DFT results

We ran GGA-PBE on Co3NiB2 [Fmm2] (+0.75% uniaxial strain along [010]) and found that its lattice parameter along the a axis is 4.185 angstrom, its cell parameter along the b axis is 7.112 angstrom, its c-axis lattice parameter is 7.011 angstrom, its crystal density is 8.184 g/cm3, its mean nearest-neighbour distance is 2.121 angstrom and its distance from cobalt to the closest atom in its first coordination shell is 2.127 angstrom.
We ran GGA-PBEsol on Mg2ZrO4 [Imma] and found that its ΔE_f is -3.06 eV/atom.
Experimentally, unstrained Mo0.5W0.5S2 (alloy, 2H, P63/mmc) has a smallest direct gap of 1.94 eV (80 K, reflectance spectroscopy). We ran PBE+D3(BJ) on WMoS4 [P-6m2] (biaxial ε_∥ = -1%, (0001) plane) and found that its computed smallest direct gap is 1.666 eV.
We ran PW91 on AlIn3N4 [Cm] (remark: doubtful: it includes the strain energy of another functional's geometry) and found that its ΔE_f is -0.23 eV/atom.